Crystal & Symmetry & System & lab value & Functional & Remark & Result \\
\hline
rhombohedral Bi₂Te₃ & R3̄m, No. 166 & - & static permittivity = 360 (rhombohedral layered (tetradymite type), in the basal plane, earlier optical experiment quoted) & PBE & - & static relative permittivity 69.9 \\
TiN & - & - & - & HSEsol & the same as its TO mode, since it is a metal in this method & zone-center LO phonon frequency 568 1/cm \\
Zr₂InC MAX phase & - & - & bulk modulus = 127 GPa (MAX phase) & revPBE & - & bulk modulus 114 GPa \\
olivine LiFePO₄ & - & r2SCAN+U relaxed structure & refractive index = 1.695 (triphylite, at 589 nm, middle principal value), size of the birefringence = 0.008 (triphylite) & r²SCAN+U with independent particles and r²SCAN+U's gap, at 589 nm & - & n 1.76; optical anisotropy Δn 0.0120 \\